Calculations on calcite-type indium borate with PBEsol yield a formation energy of -2.10 eV per atom.

Calculations on I-gold(I) bromide (-1.5% (001) biaxial strain) with PBE+D3(BJ) yield a cell parameter a of 6.915 Å, a mass density of 8.317 g cm⁻³ and a lattice strain perpendicular to the (001) planes of 1.186 %. As measured, unstrained AuBr (I41/amd) has a = 6.94, c = 9.252 Å (diffraction). As measured, unstrained AuBr (phase not stated) has a density of 7.9 g/cm³.

With r2SCAN+rVV10, we obtain for Ge2InSbS5 (space group R3m) a formation energy of -0.39 eV per atom.

With r2SCAN, we obtain for WNb3S8 (space group P-6m2) (+2% (0001) biaxial strain) a computed electronic band gap of 0.00 eV.

With MACE-MPA-0 (machine-learned potential), we obtain for BaSrPbSnO6 (space group P3m1) a lowest optical-branch frequency at the BZ center (negative for an imaginary mode) of -132.5 cm^-1.

With PBE, we obtain for Mg2CrWO8 (space group Amm2) a harmonic mean of the directional hole effective masses of 2.531 m₀.

With LAK, we obtain for ordered InGa0.5Al0.5O3 (space group Cm) a conduction-band effective mass of 0.27 m₀.

Calculations on lanthanum aluminate (space group I4/mcm) (under uniaxial strain of +3% in the [001] direction, other dimensions fixed) with PET-MAD-S 1.6 (machine-learned potential) (remark: without LO-TO splitting) yield a highest-frequency Γ mode without LO–TO splitting of 737 cm^-1.

With PBE+U, we obtain for AgNiVO4 (space group Pnma) a maximum site-projected spin moment of 1.800 μ_B.

With PBE, we obtain for Ti2CN (space group Pmm2) a cell volume per atom of 10.3 Å^3/atom.

With r2SCAN, we obtain for Ca2ZrSnO6 (space group Fm-3m) a computed minimum direct energy gap of 4.494 eV.

With LDA, we obtain for Cs2SnPbCl3Br3 (space group Pm) (under 1.5 GPa) a computed minimum direct energy gap of 0.991 eV.

With LDA, we obtain for SnSi2 (space group Fm-3m) a DOS within ~0.2 eV of EF of 0.561 states/eV per atom, an average vF of 11.30 10⁵ m/s and a structural energy difference relative to the P-3m1 form of 604.5 meV atom⁻¹.

Calculations on LaMgGe (space group I41md) with PET-OMat-S (machine-learned potential) yield a formation energy of -0.55 eV per atom.

With Tersoff (force field), we obtain for ordered Si0.5Ge0.5 (space group P63/mmc) (-1.2% [11-20] uniaxial strain) an E_strain of 1.405 meV atom⁻¹ and a uniaxial stress σ (positive in tension) of -1.744 GPa.

Calculations on Ag3Cu2Cl5 (space group C2/m) (-2% (010) biaxial strain) with PBE+U yield a computed minimum direct energy gap of 1.264 eV.